Simulation summary

r2SCAN+D3(BJ) gives tetradymite-type Sb2SeTe2 (R-3m) (at 1 gigapascals) a lattice constant a of 4.173 Å, a lattice constant c of 29.82 Å, a density of 6.399 g/cm³, a mean distance to the nearest neighbour of 2.971 Å, a shortest distance from Sb to its first shell of neighbours of 2.966 Å and a longest distance from Sb to its first shell of neighbours of 2.991 Å. In experiments on Sb2SeTe2 (rhombohedral tetradymite, R-3m) at ambient pressure, a = 4.178, c = 29.896 Å (300 K, hexagonal setting, powder XRD).
TPSSh predicts that ScYO2S (P4mm) has a theoretical band gap of 4.1 eV.
HSE predicts that InCu3Mg3 (R-3m) has a theoretical band gap of 0.0 eV.
PET-OMat-S (machine-learned potential) gives Al5InP6 (P3m1) a bulk modulus of 77 GPa.